Calculated properties

## H2NiO2 (space group P-3m1), initial space group P-3m1
HSE06 results
maximum site-projected spin moment: 1.728 μB
expt.: ordered moment 2 μB (beta, brucite type, powder, for Ni, neutron diffraction)

## Cs3CdBr5 (space group I4/mcm), constrained to the Cs3ZnBr5 lattice
LDA results
conduction-band effective mass: 0.41 m₀

## InAlPAs (space group Pmm2)
GGA-PBEsol results
remark: doubtful
one-third of the trace of the high-frequency dielectric tensor: 10.65
orientationally averaged refractive index in the long-wavelength limit: 3.264

## SnO, nanosheet, ε_xx = +4.8%, other strain components zero, x ∥ shortest lattice vector
GGA-PBE results
ionization energy: 5.23 eV

## In2GaPAs2 (space group Imm2)
r²SCAN results
lowest zone-center optical phonon frequency (negative if imaginary): 53.00 cm-1

## w-BN, biaxial ε_∥ = +0.75%, (0001) plane
GGA-PBEsol results
a-axis length: 2.561 angstrom
lattice parameter c: 4.201 angstrom
ρ_calc: 3.453 g cm⁻³
mean nearest-neighbor separation: 1.570 angstrom
shortest N–X distance (X in the first shell): 1.570 angstrom
maximum distance from N to its first-shell neighbors: 1.574 angstrom
expt.: unstrained BN (w-BN, wurtzite-like, P63mc): density 3.49 g/cm³; unstrained BN (wurtzite, P63mc): a = 2.553, c = 4.228 Å (XRD)

## Al3As2Sb (space group C222_1)
GGA-PBEsol results
remark: doubtful
conduction-band effective mass: 0.31 m₀

## GeSb2S2Te2 (space group R3m), biaxial ε_∥ = +3%, (0001) plane
r2SCAN+rVV10 results
orientationally averaged effective hole mass (harmonic average): 0.736 m₀
energy difference ΔE with respect to the unstrained lattice: 13.55 meV/atom
average in-plane stress (σ_xx + σ_yy)/2 (tensile > 0): 2.613 GPa

## HfNbO4 (space group P-4m2), at p = 10 GPa
GGA-PBEsol results
relative volume change: -4.274 %

## Mn8RuZn7Bi8 (space group Fm-3m)
GGA-PBE results
a-axis length: 12.46 angstrom

## TiSiO4 (space group P2)
SevenNet-0 (machine-learned potential) results
atomic volume: 16.8 Å3/atom

## alpha-VSO5, FM ordering
B3LYP results
net spin moment: 0.14 μ_B/atom

## PbSnHf2O6 (space group P4/mmm), at p = 9 GPa
HSE06@PBE results
computed band gap: 3.02 eV

## AlN (space group P-6m2)
rev-vdW-DF2 results
lowest zone-center optical phonon frequency (negative if imaginary): -254.2 cm-1

## Cs2KInI6 (space group Fm-3m), biaxial ε_∥ = +1.2%, (001) plane
r²SCAN results
ρ_calc: 3.940 g cm⁻³
mean nearest-neighbor separation: 3.266 angstrom
shortest K–X distance (X in the first shell): 3.320 angstrom
maximum distance from K to its first-shell neighbors: 3.386 angstrom
strain along the (001) plane normal: -0.413 %

## WMoS2Te2 (space group P3m1), +4.5% (0001) biaxial strain, out-of-plane dimension fixed
PET-OMat-S+D3(BJ) (machine-learned potential) results
remark: without LO-TO splitting
highest optical phonon frequency at Γ: 383 cm-1